[HSE06+D3] ordered GaTe₀.₅S₀.₅ (space group P3̄m1, no. 164), +1.6% uniaxial strain along [1-100]: unit cell dimension a = 3.882 angstrom, length of lattice vector c = 32.85 angstrom, crystal density = 4.680 g/cm^3, average nearest-neighbour interatomic distance = 2.464 angstrom, min. S–1NN distance = 2.408 angstrom, longest S–X distance (X = first-shell neighbor) = 2.431 angstrom
[rigid-ion Morse (force field)] Ba3SiO5 (space group I4/mcm): volume = 17.0 Å^3/atom; vs expt.: volume 16.62 Å³/atom (diffraction)
[HSE06] Mg₃MoO₆ (space group C2/m, no. 12): volume = 10.6 Å^3/atom
[PBEsol] NpPd₃ (space group P6₃/mmc, no. 194): net magnetic moment μ = 0.83 μ_B/atom
[PET-OMat-S (machine-learned potential)] HfZr₂Ni₄Ge₄ (space group Immm, no. 71), -1% uniaxial strain along [100]: volume = 15.1 Å^3/atom
[PBEsol] MnZn4Sn (space group R3m), on the lattice of MnCu4Sn: DOS within ~0.4 eV of E_F = 0.619 states/eV per atom, maximum local spin moment = 2.889 μ_B
[HSE06] Ru₁₂AlSi₃ (space group P4/mmm, no. 123), on the lattice of Ni12AlSi3: DOS within ~0.4 eV of E_F = 0.775 states/eV per atom
[LDA] HfIr₈ (space group I4/mmm, no. 139) (remark: doubtful: it includes the strain energy of another functional's geometry): formation enthalpy = -0.26 eV/atom